First-principles data

Compound  Space group  Case  Method  Remark  top zone-centre optical mode [cm-1]  experimental value
LiC2O2  C2/m  ε_biax = +2% in the (010) plane, all other strains zero  HSE06  without LO-TO splitting  1885  -
Zn5S2SeTe2  I-4m2  -  Stillinger-Weber (force field)  without LO-TO splitting  425  -
CuAg2Si  P4/mmm  -  PBEsol  without LO-TO splitting  194  -
LuAP  Imma  -  r2SCAN  without LO-TO splitting  776  -
Zr2TiNi  P4mm  -  MACE-MPA-0 (machine-learned potential)  without LO-TO splitting  203  -
AgY2Si  Amm2  -  HSE06  without LO-TO splitting  257  -
rubidium hydrosulfide  I4/m  with the lattice vectors of CsHS  r2SCAN  without LO-TO splitting  2557  -
Sn3HfO8  C2/m  -  PET-OMAD-S (machine-learned potential)  without LO-TO splitting  739  -
In4Al2PSb5  P3m1  on the lattice of Ga4Al2PSb5  r2SCAN  without LO-TO splitting  370  -
alpha-arsenic telluride  -  +1% (001) biaxial strain  HSE06+D3  without LO-TO splitting  213  unstrained As2Te3 (alpha, monoclinic, C2/m): highest zone-centre phonon 200 cm⁻¹ (powder, 300 K, Raman spectroscopy)
HgCuAuSiS4  I-4  -  PBEsol  without LO-TO splitting  478  -
ordered ZnSe0.75Te0.25  Pmm2  [100], [001] shear strain component = +5.4%  r2SCAN+rVV10  without LO-TO splitting  240  -
Mg4PbSe5  Imm2  -  PBEsol  without LO-TO splitting  303  -
MoW2Nb  F-43m  -  HISS  without LO-TO splitting  269  -
arsenic sulfoiodide  P2_1/m  -  MACE-MPA-0+D3(BJ) (machine-learned potential)  without LO-TO splitting  313  -
Ga2Ti6O  P-3m1  -  MACE-MPA-0 (machine-learned potential)  without LO-TO splitting  477  -